Task: estimate the HSE06 result for triclinic La8Ga7VO24 (lanthanum gallium vanadium oxide) (P-1).
Answer: computed electronic band gap 3.20 eV

Q: What does HSE06 give for orthorhombic La3AlSe6 (lanthanum aluminum selenide) (Cmc21)?
A: The computed electronic band gap is 2.61 eV.

Q: What does B3LYP give for monoclinic GaAl2P3 (gallium aluminum phosphide) (Cc)?
A: The computed electronic band gap is 2.98 eV.

Task: estimate the HSE06 result for monoclinic CuLa16O16Se3S8 (Cm).
Answer: computed electronic band gap 1.17 eV

Q: What does DD-RSH-CAM give for monoclinic aluminum fluoride (C2/m)?
A: The computed electronic band gap is 15.80 eV.
Experiment gives AlF3 (R-3c) a band gap of 11.0 eV (approximate value).

Q: What does r²SCAN+U give for SrSmCoO4 (I4mm) (remark: 4f levels left out)?
A: The computed electronic band gap is 1.64 eV.

Q: What does an optimally tuned hybrid with spin-orbit coupling give for wurtzite-derived WZn3N4?
A: The computed electronic band gap is 3.87 eV.
Experiment gives it a band gap of 4.0 eV (powder, diffuse reflectance).

Task: estimate the HSEsol result for chalcopyrite copper indium diselenide.
Answer: computed electronic band gap 0.80 eV
Measurements on CuInSe2 (I-42d) find a band gap of 1.04 eV (chalcopyrite, single crystal, 300 K, spectroscopic ellipsometry).

Q: What does r²SCAN+rVV10 give for rhombohedral Ca3Bi2Te6 (calcium bismuth telluride) (R-3m)?
A: The computed electronic band gap is 1.15 eV.

Q: What does r2SCAN give for monoclinic AuCa16Si7O32 (Cm)?
A: The computed electronic band gap is 0.75 eV.

Task: estimate the evGW0 result for orthorhombic SnBrCl (Pnma).
Answer: computed electronic band gap 4.30 eV

Q: What does HSE06 give for Lu2O2S (P-3m1)?
A: The computed electronic band gap is 4.21 eV.
Experimentally, it has an optical gap of 4.48 eV (at an unstated temperature, by diffuse reflectance, on a powder).

Q: What does HSE06 give for monoclinic Ca7MgZr12O32 (calcium magnesium zirconium oxide) (Cm)?
A: The computed electronic band gap is 5.38 eV.

Task: estimate the an optimally tuned hybrid with spin-orbit coupling result for AgAlTeSe (I212121).
Answer: computed electronic band gap 2.40 eV

Q: What does HSE06 give for rhombohedral YLuO2F2 (R3m)?
A: The computed electronic band gap is 6.83 eV.

Task: estimate the HSE06 result for ZnRe2O8 (P-3m1).
Answer: computed electronic band gap 5.58 eV